Bulk modulus: theory against experiment

pyrophanite (MnTiO3). Calculations give 178 GPa with DFT-HSE06, 181 GPa with r²SCAN+U+rVV10 and 178 GPa with DFT-r2SCAN. In the lab it is 170 GPa.

dimorphite (As4S3). Calculations give 5.9 GPa with DFT-r2SCAN, 7.6 GPa with DFT-PBEsol and 15 GPa with DFT (LDA). In the lab it is 17 GPa (dimorphite, isothermal, static compression).

bcc V. Calculations give 182.9 GPa with DFT-PBE, 209.7 GPa with DFT (LDA) and 197.8 GPa with DFT-PBEsol. In the lab it is 161.9 GPa (bcc), 162 GPa and 155.6 GPa (bcc, 298 K, derived from single-crystal elastic constants).

pyrite-type GeN2 (Pa-3). Calculations give 280 GPa with r²SCAN+rVV10, 274 GPa with DFT-r2SCAN and 258 GPa with DFT-PBEsol. Experiment gives 284 GPa.